Calculated properties

At the HSE06+D3(BJ) level, OsOI2 [Immm] (remark: without LO-TO splitting) shows a top optical phonon of 828 cm⁻¹.
At the PET-MAD-S 1.6 (machine-learned potential) level, Be2SrAs2 [P-3m1] (remark: without LO-TO splitting) shows a top optical phonon of 472 cm⁻¹.
According to MACE-MPA-0 (machine-learned potential), W₂V₃ [Fmmm, #69] (remark: without LO-TO splitting) has a top optical phonon of 268 cm⁻¹.
According to PET-OMat-S (machine-learned potential), BiGaSO₆ [P312, #149] (remark: without LO-TO splitting) has a top optical phonon of 715 cm⁻¹.
At the r²SCAN level, ScAg₂Al₃ [P6/mmm, #191] (remark: without LO-TO splitting) shows a top optical phonon of 468 cm⁻¹.
In the lab, HfS2 (P-3m1) shows a highest zone-centre phonon of 338 cm⁻¹ (Raman at room temperature). According to rVV10, HfS2 [R-3m] (remark: without LO-TO splitting) has a top optical phonon of 321 cm⁻¹.
According to MACE-MPA-0 (machine-learned potential), Fe8B3C [P422] (remark: without LO-TO splitting) has a top optical phonon of 524 cm⁻¹.
In experiments on unstrained KAuSe2 (P4/mbm), the highest zone-centre phonon is 231 cm⁻¹ (far-infrared absorption). At the HISS level, KAuSe₂ [P4/mbm, #127] (-3% equibiaxial strain in (100), other strain components zero) (remark: without LO-TO splitting) shows a top optical phonon of 253 cm⁻¹.
At the SevenNet-0 (machine-learned potential) level, CuBiZrS4 [Imma] (at 2 GPa) (remark: without LO-TO splitting) shows a top optical phonon of 331 cm⁻¹.
At the PET-OMat-S (machine-learned potential) level, Rb₂K₂CdP₂ [R3̄m, #166] (remark: without LO-TO splitting) shows a top optical phonon of 324 cm⁻¹.
In experiments on unstrained SrO2 (I4/mmm), the highest zone-centre phonon is 865 cm⁻¹ (powder, Raman). According to r2SCAN+D3(BJ), SrO₂ [Cmcm, #63] ((001) in-plane biaxial strain of -1%) (remark: without LO-TO splitting) has a top optical phonon of 900 cm⁻¹.
At the r²SCAN level, Fe₄ZrSi₃ [P4/mmm, #123] (remark: without LO-TO splitting) shows a top optical phonon of 457 cm⁻¹.
At the MACE-MPA-0 (machine-learned potential) level, Ti₆Sn₂O [P3̄m1, #164] (remark: without LO-TO splitting) shows a top optical phonon of 480 cm⁻¹.
According to PBEsol, CsKPdGe₂ [P6̄m2, #187] ((101̄0) in-plane biaxial strain of +1%) (remark: without LO-TO splitting) has a top optical phonon of 375 cm⁻¹.
According to PBEsol, AlB₂P₃ [P3m1, #156] (P = 12 GPa) (remark: without LO-TO splitting) has a top optical phonon of 791 cm⁻¹.
At the PBEsol level, YAgTe₂ [P4̄2₁m, #113] (remark: without LO-TO splitting) shows a top optical phonon of 177 cm⁻¹.
According to r²SCAN, Ca2Ta2O7 [Fd-3m] (at 2.5 GPa) (remark: without LO-TO splitting) has a top optical phonon of 925 cm⁻¹.
According to r²SCAN, pyrochlore Lu₂V₂O₇ [Fd3̄m, #227] (ε_[110] = -2.4%, uniaxial) (remark: without LO-TO splitting) has a top optical phonon of 787 cm⁻¹.
According to PBEsol, Pb₂CdSn₃S₆ [C2/m, #12] (remark: without LO-TO splitting) has a top optical phonon of 245 cm⁻¹.
According to PBEsol, Y2LuInO [P4/mmm] (at 15 GPa) (remark: without LO-TO splitting) has a top optical phonon of 527 cm⁻¹.
At the HSE06 level, cubic CaSiO₃ perovskite [Pm3̄m, #221] (remark: without LO-TO splitting) shows a top optical phonon of 741 cm⁻¹.
According to PBEsol, La₄SnGe₃ [Cm, #8] (-3% equibiaxial strain in (010), other strain components zero) (remark: without LO-TO splitting) has a top optical phonon of 191 cm⁻¹.
At the r²SCAN level, TlCu₃O₂ [P3̄m1, #164] (remark: doubtful: it relaxed to a cell whose proportions differ from the given one's by over 8%; without LO-TO splitting) shows a top optical phonon of 608 cm⁻¹.
According to PBEsol, MgZn₂WN₄ [I4̄2m, #121] (remark: without LO-TO splitting) has a top optical phonon of 887 cm⁻¹.
Experimentally, unstrained Ge (4-layer polytype, P63/mmc) has a highest zone-centre phonon of 299 cm⁻¹ (powder, Raman). At the PBEsol level, hexagonal-diamond Ge [P6₃/mmc, #194] ([0001], [112̄0] shear strain component = +4.5%) (remark: without LO-TO splitting) shows a top optical phonon of 289 cm⁻¹.
According to SevenNet-0 (machine-learned potential), PbNi2Sn2O7 [I4/mmm] (on the lattice of BaNi2Sn2O7) (remark: without LO-TO splitting) has a top optical phonon of 675 cm⁻¹.
According to r²SCAN, MgZn₃S₄ [R3m, #160] (remark: without LO-TO splitting) has a top optical phonon of 395 cm⁻¹.
According to PBEsol, Sc₂TiCu₃ [Cmmm, #65] (remark: without LO-TO splitting) has a top optical phonon of 239 cm⁻¹.
According to HSE06, La₃YO₆ [P3m1, #156] (remark: without LO-TO splitting) has a top optical phonon of 549 cm⁻¹.
According to PET-OMat-S (machine-learned potential), ZnPbAs₂ [I4̄2d, #122] (remark: without LO-TO splitting) has a top optical phonon of 223 cm⁻¹.
At the HSE06 level, AgNaSn₂Br₆ [R3, #146] (cell parameters taken from AgNaSn₂Cl₆) (remark: without LO-TO splitting) shows a top optical phonon of 174 cm⁻¹.
According to PBEsol, CsSrInI₆ [P312, #149] (remark: without LO-TO splitting) has a top optical phonon of 147 cm⁻¹.